Computed values

KMnTiS3 (P-1, #2) | r²SCAN | volume 21.6 A^3/atom
La6GeSb2Te3 (C2/m) | r2SCAN+rVV10 | Ge 4p-band center vs. EF (occupied states) -1.38 eV | Sb 5s electron count per atom (filled states) 1.5 | Sb 5s-band center vs. EF (occupied states) -9.20 eV | Sb 5p electron count per atom (filled states) 3.7 | Sb 5p-band center vs. EF (occupied states) -2.33 eV | Te 5s electron count per atom (filled states) 1.6
Ag5Au2Sn (Pbam, #55) | r²SCAN | EFG tensor eigenvalue Vzz for Sn -3.37 ×10²¹ V/m² | ηQ(Sn) 0.51
Ho2Pd2Pb (P4/mbm, #127) | r²SCAN | single-crystal elastic constant C11 138 GPa | single-crystal elastic constant C12 72.0 GPa | single-crystal elastic constant C13 74.4 GPa | single-crystal elastic constant C33 124 GPa | single-crystal elastic constant C44 35.4 GPa | single-crystal elastic constant C66 33.3 GPa
K2SrMnCl6 (P2_1/c, #14) | r2SCAN+U+rVV10 | K 3p electron count per atom (filled states) 6.0 | K 3p-band center vs. VBM (occupied states) -11.81 eV | Mn 3d electron count per atom (filled states) 5.2 | Mn 3d-band center vs. VBM (occupied states) -2.49 eV | Cl 3p electron count per atom (filled states) 5.8 | Cl 3p-band center vs. VBM (occupied states) -1.79 eV
SrRhSbO6 (P312) | r²SCAN | Rh-site μ_spin magnitude (incl. SOC) 0.90 μ_B
BaFeIrAs2 (I-4m2, #119) | r²SCAN | ΔEf -0.68 eV per atom
HoNi4B (P6/mmm, #191) | r²SCAN | volume 12.0 A^3/atom; vs experiment: volume 12.37 Å³/atom (300 K, diffraction)
YCo2SiC (Cmcm) | r²SCAN | Re(ε) at 633 nm 3.1 | optical dielectric constant (imaginary part, 633 nm) 24
AgPtTeO6 (C2/c, #15) | r2SCAN shifted to the HSE06 gap | n(589 nm) at 26° from c 1.34 | n (E ∥ b, λ = 589 nm) 2.23 | 589 nm refractive index along an indicatrix axis inclined at 20° to a 1.68
HfNbMn2 (P4/mmm, #123) | r²SCAN | Mn-site μ_spin magnitude (incl. SOC) 3.48 μ_B
Rb2Cu2PdBr6 (C2/m, #12) | r2SCAN+rVV10 | electron DOS mass mde 4.7 m_0 | effective density of states in the conduction band at 300 K 2.5e+20 cm⁻³ | energy separation to the next conduction band 2.92 eV | mh* 3.9 m_0 | density of states effective mass of holes 4.8 m_0 | NV (300 K) 2.6e+20 cm⁻³